Calculations on Sn<sub>2</sub>PtFeNb<sub>2</sub> (I-42d) (-3% biaxial strain in the (100) plane) with PET-OMat-S (machine-learned potential) (remark: without LO-TO splitting) yield a highest zone-center phonon of 279 cm-1. With GFN1-xTB (tight binding), we obtain for 10H-silicon carbide (P3m1) (-1% uniaxial strain along [0001]) a volume of 11.2 Å³/atom. As measured, unstrained SiC (P3m1) has a volume of 10.34 Å³/atom (diffraction). With DFT (PBEsol), we obtain for calcium ferrite-type strontium indate a static dielectric constant of 14.6. In experiments on it, the static permittivity is 12.3 (polycrystal, 96.5% dense, microwave dielectric measurement). Calculations on Sn<sub>2</sub>NiInPd (P3m1) with DFT (r2SCAN) yield a density of states within about 0.2 eV of the Fermi level of 0.460 states/eV per atom. With DFT (r2SCAN), we obtain for CaC2-III (C2/m) a volume of 16.2 Å³/atom. Experimentally, CaC2 (P-1) has a volume of 16.32 Å³/atom (diffraction). With PET-MAD-S 1.6 (machine-learned potential), we obtain for Pb<sub>2</sub>CGe (P3m1) a volume of 25.3 Å³/atom. With DFT (PBEsol), we obtain for ZrHfSc<sub>4</sub>N<sub>4</sub> (C2/m) a density of states within about 0.4 eV of the Fermi level of 0.470 states/eV per atom, a shear modulus (Hill average) of 110.0 GPa, a Young's modulus (Hill average) of 270.1 GPa, a highest zone-centre vibration of the computed cell of 539.5 cm⁻¹, an energy of mixing from Sc2ZrN2 and Sc2HfN2 in the Immm structure of 0.030 meV/atom and a Poisson's ratio (Hill average) of 0.228. With HISS, we obtain for Pd<sub>3</sub>MnO<sub>6</sub> (Cmmm) a volume of 10.8 Å³/atom. Calculations on lutetium oxybromide (LuOBr) (P4/nmm) with HSE06+BSE yield a refractive index at 589 nm with excitons of 2.124. Calculations on Ga<sub>7</sub>P<sub>3</sub>N<sub>3</sub>Sb (R3m) with DFT (r2SCAN) yield a formation energy of -0.18 eV/atom. Calculations on NiAs-type CuSn with DFT (PBEsol) yield a volume of 18.3 Å³/atom. As measured, CuSn (P63/mmc) has a volume of 19.33 Å³/atom (diffraction). Calculations on SnLiCsBr<sub>5</sub>Cl (P1) with DFT (r2SCAN) (remark: doubtful) yield a hole mass (harmonic mean over directions) of 2.167 m_e.